Calculated properties

PBEsol gives TiGeO₄ (Cmmm) (remark: doubtful) a static dielectric constant κ of 66.6.
MACE-MPA-0 (machine-learned potential) gives a neutral H interstitial in Ga3Al3As5Sb (P1) (24-atom cell, from the pure elements) a defect formation energy of 1.07 eV.
PBEsol gives WTaTe₄ (P-6m2) an average DOS within approximately ±0.4 eV of the Fermi level of 0.436 states/eV per atom.
r²SCAN predicts that AlAs has a mean atomic volume of 22.9 Å³ per atom. Experiment gives AlAs (F-43m) a volume of 22.67 Å³/atom (diffraction).
PBEsol gives TaC (Immm) a calculated electronic band gap of 0.00 eV.
HSE06@PBE gives a 2D sheet of W₂Mo₂Te₅Se₃ a calculated electronic band gap of 1.72 eV.
PBE gives a 2D sheet of BiSb₅Se₃Te₆ (Cm) (N = 2 layers) (remark: doubtful) an IP of 4.94 eV.
PBEsol+D3(BJ) gives a 2D sheet of Bi₂SeS₂ (Pm) (layer number N = 1) (remark: doubtful) an electron affinity (EA) of 5.23 eV.
r²SCAN predicts that a 2D sheet of ordered W₀.₅Mo₀.₅Te₂ (Cm) (N = 2 layers) (remark: doubtful) has an IP of 4.94 eV.
PBE predicts that a (0001)-oriented CdIn₃ surface (P6₃/mmc) (slab thickness = 8.1 Å) (remark: doubtful) has a DOS(E_F) of 0.646 states/eV per atom.
PBE gives zinc-blende CdS (F-43m) a maximum zone-centre phonon frequency ω_max of the modelled cell of 271.3 cm^-1.
PET-OMAD-S (machine-learned potential) predicts that RuCuAl₄ (P4/mmm) has a lowest optical phonon frequency at Γ (imaginary shown as negative) of 129.2 cm^-1.
PBEsol gives the (11-20) surface of SnSi3 (R3m) (8.1 Å film, hydrogen-capped) a calculated electronic band gap of 1.08 eV.
revPBE+D3(BJ) gives In₅GaAl₂P₈ (Fmm2) (remark: doubtful: it includes the strain energy of another functional's geometry) an enthalpy of mixing ΔH_mix from the I-42m end members In₃AlP₄ and Ga₃AlP₄ of 9.729 meV/atom.
PBE+D4 gives In₅GaAs₃Sb₃ (Pm) (remark: doubtful: it includes the strain energy of another functional's geometry) a formation enthalpy of -0.07 eV/atom.
LDA predicts that WMo₃S₂Te₆ (Pm) (remark: doubtful: it includes the strain energy of another functional's geometry) has a formation enthalpy of -0.38 eV/atom.